Simulation summary

| Formula | Space group | Case | experiment | Method | Remark | Result |
|---|---|---|---|---|---|---|
| Pt10PdAu | C2/m, No. 12 | - | - | DFT-HSE06 | - | V/N 15.3 Å³ per atom |
| LiCd2GaO4 | I-42m, No. 121 | - | - | DFT-PBEsol | - | electron effective mass 0.21 m_0 |
| HfNb2Mo | Cmmm, No. 65 | - | - | BEEF-vdW | - | density of states within about 0.4 eV of the Fermi energy 1.209 states/eV per atom |
| P8Se3S | Cm, No. 8 | - | - | r²SCAN+D3(BJ) | - | mean separation ⟨d⟩ between selenium and its 2 closest neighbors 2.315 Å; mean separation ⟨d⟩ between sulfur and its 2 closest neighbors 2.170 Å |
| Pd3MgO6 | Cmmm, No. 65 | - | - | PBEsol+DMFT | - | largest long-lived d-shell local moment in the paramagnetic state 0.000 μ_B |
| Au2ZnGeS4 | I-42m, No. 121 | - | - | DFT-r2SCAN | - | V/N 21.2 Å³ per atom |
| ScZr2Al | P4/mmm, No. 123 | - | - | SevenNet-l3i5 (machine-learned potential) | - | second-order elastic constant C44 32.27 GPa; Hill-averaged Poisson ratio 0.352; longitudinal sound velocity vl (polycrystalline) 4.979 km/s; polycrystalline shear wave velocity 2.377 km/s; Debye temperature from elastic wave velocities 287.5 K |
| Cs2SeN2 | R-3m, No. 166 | - | - | AM05 | - | second-order elastic constant C13 6.88 GPa; second-order elastic constant C33 32.73 GPa; second-order elastic constant C44 8.47 GPa; Hill-averaged Poisson ratio 0.255; longitudinal sound velocity vl (polycrystalline) 2.490 km/s; polycrystalline shear wave velocity 1.427 km/s |
| ZrRuGa | P-62m, No. 189 | - | - | DFT-HSE06 | - | density of states within about 0.2 eV of the Fermi energy 0.230 states/eV per atom |
| LiAgIn2SeS3 | P1 | - | - | LAK | doubtful: it includes the strain energy of another functional's geometry | heat of formation -0.94 eV/atom |
| Be4IrTl | F-43m, No. 216 | - | - | PET-OMAD-S (machine-learned potential) | - | V/N 11.0 Å³ per atom |
| Rb2Na2Mg3ZnAs4 | Fmm2, No. 42 | - | - | DFT-r2SCAN | - | mixing enthalpy with respect to P4mm RbNaMg2As2 and P4mm RbNaZn2As2 -0.635 meV per atom |
| ZrCo2Sb2 | I4/mmm, No. 139 | - | - | MACE-MPA-0 (machine-learned potential) | doubtful: it relaxed to a cell whose proportions differ from the given one's by over 8% | bulk modulus B 135 GPa |
| V2AlO | P63/mmc, No. 194 | - | - | DFT-PBEsol | - | heat of formation -1.09 eV/atom |
| Ta2MnVPt4 | Cmmm | - | - | AM05 | - | density of states within about 0.2 eV of the Fermi energy 0.698 states/eV per atom; spin polarisation near the Fermi level 5.16 %; max. atomic spin moment ms 2.792 μ_B |
| Ti4GaGeN2 | P-6m2 | - | - | PET-OMat-S (machine-learned potential) | without LO-TO splitting | highest optical phonon frequency at Γ 586 cm⁻¹ |
| LaYOs4 | F-43m, No. 216 | - | - | SevenNet-0 (machine-learned potential) | without LO-TO splitting | highest optical phonon frequency at Γ 175 cm⁻¹ |
| AgAsO3 | C2/m, No. 12 | - | - | r²SCAN+D4 | doubtful | hole effective mass (harmonic mean over directions) 1.011 m_0 |
| CuInTe2 | I-42d, No. 122 | - | - | DFT (LDA) | without LO-TO splitting | highest optical phonon frequency at Γ 198 cm⁻¹ |
| NaLi2PBr6 | R-3, No. 148 | - | - | DFT-r2SCAN | - | frequency of the lowest Γ-point optical mode (negative values denote imaginary frequencies) 65.27 cm⁻¹; average high-frequency dielectric constant 3.916; zero-frequency electronic refractive index (directional average) 1.979; birefringence (ne − no) -0.207 |
| Ti4InGa | C2/m | - | - | MS-B86bl | - | density of states within about 0.2 eV of the Fermi energy 0.772 states/eV per atom |
| montroydite (HgO) | - | +2% biaxial strain parallel to (001) | unstrained HgO (Pnma): volume 16.07 Å³/atom (diffraction) | PBEsol+D3(BJ) | doubtful: it relaxed to a cell whose proportions differ from the given one's by over 8% | V/N 14.5 Å³ per atom |
| NaLiIn2Se4 | I-4, No. 82 | - | - | DFT-r2SCAN | - | static relative permittivity 8.0 |
| chalcopyrite BeSiN2 | I-42d, No. 122 | +1% biaxial strain parallel to (110) | - | DFT (LDA) | - | calculated E_gap 3.50 eV |